Simulation summary

Calculations on cubic P2 Zn3 in Ia$\bar{3}$ (+3% equibiaxial strain in (001)) with revPBE (remark: doubtful: so small a gap may close between the k-points) yield a calculated energy band gap of 0.04 eV. Experiment gives unstrained P2 Zn3 (P42/nmc) a band gap of 1.5 eV (300 K, direct).
With MACE-MPA-0 (machine-learned potential), we obtain for orthorhombic Ba1 Hf1 O6 Pb1 Sr1 in Pmm2 a lowest optical phonon frequency at Γ (imaginary shown as negative) of -95.21 cm-1.
Calculations on trigonal Pb2 S1 Te2 Zn1 in P3m1 with PBE yield a volume of 36.0 Å³/atom.
With PBE, we obtain for Cu2InAlO4 in P-3m1 a Hill-averaged shear modulus G$_H$ of 46.96 GPa, a Hill-averaged Young's modulus of 126.5 GPa, an elastic modulus C$_{11}$ of 184.2 GPa, an elastic modulus C$_{12}$ of 81.28 GPa and an elastic modulus C$_{13}$ of 97.28 GPa.
With HSE06@PBE, we obtain for monoclinic ordered AlP$_{0.375}$As$_{0.625}$ in Cm (Cm ordering, 33% unlike pairs) a calculated direct gap E$_g$,dir of 2.121 eV.
Calculations on tetragonal Ga1 Hg1 In1 Te4 in I$\bar{4}$ with PET-OMAD-S (machine-learned potential) yield a ΔH$_f$ of -0.25 eV/atom.
Calculations on monoclinic C5 Nb3 W3 in Cm (+1.6% biaxial strain parallel to (001), zero out-of-plane strain) with SevenNet-l3i5 (machine-learned potential) yield an E$_{strained}$ − E$_{unstrained}$ of 8.627 meV/atom and a ⟨σ$_∥$⟩ (tension positive) of 7.015 GPa.
Calculations on orthorhombic Ge2 O6 Zr1 in C222 with PBE yield an electron band mass of 0.89 m0.
With PBE, we obtain for cubic N2 Ni1 O6 in Pa$\bar{3}$ a maximum local spin moment of 1.587 μB.
Calculations on trigonal Co1 Pd3 Se2 Te2 in P3m1 (+2.4% equibiaxial strain in (0001)) with r2SCAN+rVV10 yield a density of states within about 0.2 eV of the Fermi energy of 0.707 states/eV per atom.
Calculations on WC-type NbN (-2.4% equibiaxial strain in (10$\bar{1}$0)) with LDA yield a volume of 10.1 Å³/atom. Experiment gives unstrained NbN (P-6m2) a volume of 10.44 Å³/atom (diffraction).
With PBEsol, we obtain for NaLaZr2O6 in Pmm2 an a of 4.070 Å, a lattice parameter b of 8.260 Å, a c-axis length of 4.138 Å, a ρ of 5.256 g/cm^3 and an average nearest-neighbor distance of 2.127 Å.